Calculated properties

r2SCAN+rVV10 gives trigonal S$_7$SeSn$_3$Zr (space group P3m1) a V/N of 23.4 Å³ per atom.
MS-B86bl gives tetragonal MgO$_2$Sr (space group P4/mmm) a ΔE$_f$ of -2.26 eV atom⁻¹.
In experiments on CuMgSb (F-43m), the volume is 19.55 Å³/atom (diffraction). PBEsol gives half-Heusler CuMgSb (space group F-43m) a V/N of 19.5 Å³ per atom.
r2SCANh predicts that rhombohedral LaO$_3$Sb (space group R3m) has a calculated band gap of 4.65 eV.
optB88-vdW predicts that tetragonal NiSn$_4$ (space group I4/mmm) (-2.4% biaxial strain in the (001) plane) (remark: doubtful) has a total energy per atom referenced to zero strain of 13.18 meV per atom.
When IrSn (P63/mmc) is measured, the volume is 19.05 Å³/atom (diffraction). LAK predicts that NiAs-type IrSn (space group P63/mmc) has a V/N of 20.2 Å³ per atom.
PBEsol gives monoclinic Li$_2$SeSnTe$_3$Zn (space group Cm) an isotropic aggregate V$_S$ of 1.585 km/s and a Debye temperature (elastic) of 173.1 K.
HSE06+BSE predicts that cubic Ca$_3$O$_4$Sr (space group Pm-3m) has a refractive index at λ = 589 nm from the Bethe–Salpeter equation of 2.018.
HSE06 predicts that YIn2SbTe6 (space group Pm) (on the lattice of BiIn2SbTe6) has a calculated band gap of 0.63 eV.
MS2 gives trigonal Ga$_2$Ge$_2$Y (space group P-3m1) a DOS near E$_F$ (about ±0.2 eV) of 0.279 states/eV per atom.
HSE06 predicts that CaCu2Al (space group R-3m) has a DOS near E$_F$ (about ±0.2 eV) of 0.351 states/eV per atom and a mean magnitude of the group velocity on the Fermi surface of 8.968 10⁵ m/s.
r2SCAN+rVV10 predicts that rhombohedral Sb$_2$SnTe$_4$ (space group R-3m) has a calculated E$_g$^dir of 0.341 eV.
rVV10 gives monoclinic As$_2$Cl$_2$SSe (space group Pm) a V/N of 24.4 Å³ per atom.
vdW-DF-cx predicts that hexagonal Al$_2$Nb (space group P6/mmm) has a DOS near E$_F$ (about ±0.4 eV) of 0.644 states/eV per atom.
r2SCAN gives chalcopyrite AlAs$_2$Ga a density of 4.483 g cm⁻³, a nearest-neighbor distance averaged over all atoms of 2.456 Å, a unit-cell parameter a of 5.673 Å, a c-axis lattice parameter of 11.35 Å and a mean distance between the arsenic site and the 4 closest atoms of 2.457 Å.
r2SCAN predicts that ScIn3GaN5 (space group R3m) has an electron effective mass m* of 0.13 m_e.
r2SCAN predicts that Ga4Al2BAs7 (space group R3m) (remark: doubtful) has a lattice contribution to the c-axis thermal conductivity at 300 K of 15.07 W m⁻¹ K⁻¹.
PBEsol gives Cd3PbSe4 (space group Pm-3m) a ΔE$_f$ of -0.45 eV atom⁻¹.
Experimentally, unstrained InTaO4 (P2/c) has a highest zone-centre phonon of 829 cm⁻¹ (powder, Raman scattering). r2SCAN gives wolframite InTaO4 (space group P2/c) (+4.5% shear strain between [100] and [010]) (remark: without LO-TO splitting) a highest phonon wavenumber at q = 0 (without LO–TO splitting) of 824 cm^-1.
PBEsol gives HfAg2Zn (space group Fm-3m) a ΔE$_f$ of -0.06 eV atom⁻¹.
r2SCAN predicts that Mg2NiCu (space group Fm-3m) has an elastic stiffness coefficient c$_{44}$ of 72.49 GPa, a VRH Poisson's ratio of 0.299, a polycrystalline longitudinal elastic wave velocity v$_l$ of 5.374 km/s, an isotropic aggregate V$_S$ of 2.879 km/s and a Debye temperature (elastic) of 393.6 K.
SG4 gives tetragonal CdLi$_2$MgSb$_2$ (space group P-4m2) a V/N of 24.0 Å³ per atom.
MACE-MPA-0 (machine-learned potential) gives rhombohedral Mg$_2$O$_5$Zn$_3$ (space group R3m) a ΔE$_f$ of -2.04 eV atom⁻¹.
HSE06 predicts that orthorhombic Si$_6$WZr$_2$ (space group C222) has a Debye temperature (elastic) of 601.0 K.
HSE06 predicts that Hf2PdCu2 (space group I4/mmm) has a calculated band gap of 0.00 eV.
LDA+U gives trigonal O$_8$PdSrV$_2$ (space group P-3) a V/N of 12.6 Å³ per atom.
r2SCAN gives RbAu2PSe4 (space group I222) a V/N of 29.7 Å³ per atom.
LDA gives hexagonal CGa$_2$Ti$_6$ (space group P-62m) a ΔE$_f$ of -0.49 eV atom⁻¹.
PET-MAD-S 1.6 (machine-learned potential) predicts that trigonal KRbSSe (space group P3m1) has a V/N of 34.5 Å³ per atom.
optB88-vdW gives monoclinic FNaO$_4$SZn (space group C2/c) a calculated band gap of 4.51 eV.
LC-ωPBE+SOC predicts that Pb2CdS2Se (space group Cm) (+3% biaxial strain in the (001) plane, other dimensions held) has a calculated E$_g$^dir of 5.075 eV.
GFN1-xTB (tight binding) gives trigonal O$_5$STi$_3$ (space group P31m) a V/N of 11.9 Å³ per atom.